formula	space group	system	method	remark	mean atomic volume [Å^3/atom]	observed
Ag$_7$Ge	Fm$\bar{3}$m	+1% biaxial strain parallel to (001)	PET-OMAD-S (machine-learned potential)	-	17	-
Al$_2$B$_2$NiV$_2$	Cmmm	-	SevenNet-l3i5 (machine-learned potential)	-	11	-
MgTe	P42/mnm	+1% uniaxial strain along [100]	WC	-	35	unstrained MgTe (P63mc): volume = 33.00 Å³/atom (diffraction)
AsSe$_2$	R$\bar{3}$m	-	HSE06+D3(BJ)	-	21	-
InKO$_2$	R$\bar{3}$m	-	PBEsol	-	17	-
MoReSe$_8$W$_2$	Imm2	+2% biaxial strain parallel to (010)	r²SCAN+D3(BJ)	-	21	-
Rb4Al5In	Imm2	+2% biaxial strain in the (001) plane	PBEsol	-	34	-
N	P42/mnm	-	MACE-MPA-0+D3(BJ) (machine-learned potential)	doubtful: it relaxed to a cell whose proportions differ from the given one's by over 8%	24	-
Ba$_3$FeMn$_2$O$_9$	P3m1	-	MACE-MPA-0 (machine-learned potential)	doubtful	13	-
NiPdPt$_{10}$	P2/m	-	CHGNet 0.3.0 (machine-learned potential)	doubtful: it relaxed to a cell whose proportions differ from the given one's by over 8%	16	-
CrIrTe	Cmcm	pressure: 4 GPa	LDA	-	18	-
Ca$_6$MoO$_{18}$W$_3$	R3	-	PBEsol	-	14	-
β-PtO2	Pnnm	-	r2SCAN	-	11	-
C$_2$Cr$_3$	P4/mbm	-	PET-OMAD-S (machine-learned potential)	-	8	C2Cr3 (Pnma): volume = 9.02 Å³/atom (diffraction)
CdF$_6$Ni	R$\bar{3}$	-	r2SCAN	-	12	-
Cu3TaS3Te	R3m	+1% uniaxial strain along [1-100]	HSE06	-	23	-
BaNbS$_3$	Pm$\bar{3}$m	+1.5% biaxial strain parallel to (001)	AM05	-	23	-
CdHg$_4$SSe$_3$Te	C222$_1$	-1% biaxial strain parallel to (010)	PET-MAD-S 1.6 (machine-learned potential)	-	30	-
NbTaW$_2$	Pmmm	+3% biaxial strain parallel to (001)	SevenNet-0 (machine-learned potential)	-	18	-
Bi$_2$Se$_3$	R$\bar{3}$m	pressure: 2 GPa	PBEsol	-	26	Bi2Se3 (R-3m) at ambient pressure: volume = 28.38 Å³/atom (diffraction)
Br$_5$ClO$_6$Os$_3$	Fmm2	ε_[100] = -1%, uniaxial	r²SCAN+D3(BJ)	-	20	-
B-O$_5$Ta$_2$	-	ε_[100] = +0.75%, uniaxial	WC	-	12	unstrained O5Ta2 (Pmmm): volume = 12.73 Å³/atom (diffraction)
Cd$_2$GeSe$_4$	Fmm2	-	MACE-MPA-0 (machine-learned potential)	-	30	-
SO3	P21/c	+2% uniaxial strain along [001]	r²SCAN+D3(BJ)	-	13	unstrained SO3 (P21/c): volume = 13.78 Å³/atom (diffraction)
HfLa$_2$O$_2$	I4/mmm	-	HSE06	-	26	-
As$_3$GaIn$_4$Sb$_2$	Imm2	+2.25% biaxial strain parallel to (010)	PET-OMat-S (machine-learned potential)	-	26	-
InNbPt	P$\bar{6}$2m	-	PET-OMAD-S (machine-learned potential)	-	17	-
NbS$_2$Se$_2$Sn	C2/m	-	r²SCAN+D3(BJ)	-	24	-
AsFeO$_6$Pb$_2$	Fm$\bar{3}$m	-	MS1	not the ground state	12	-
CuInS$_4$Sb	Imma	-	HSE06	-	21	-
BeZnGe2N4	Ama2	-	PET-OMAD-S (machine-learned potential)	-	10	-
Al$_3$CoTi$_4$	Cm	-1% biaxial strain parallel to (001)	HSE06	-	15	-